PBE predicts that AlBNP [No. 156] (remark: without LO-TO splitting) has a top zone-centre optical mode of 827 cm⁻¹.

r2SCAN gives rock-salt YS (-1% uniaxial strain along [110]) (remark: without LO-TO splitting) a top zone-centre optical mode of 294 cm⁻¹.

PET-OMAD-S (machine-learned potential) gives akimotoite (MgSiO3) (at 12 GPa) (remark: without LO-TO splitting) a top zone-centre optical mode of 830 cm⁻¹. As measured, MgSiO3 (R-3) at ambient pressure has a highest zone-centre phonon of 802 cm⁻¹ (powder, 293 K, Raman spectroscopy).

PBEsol predicts that A15 V3Ir [Pm-3n] (remark: without LO-TO splitting) has a top zone-centre optical mode of 334 cm⁻¹.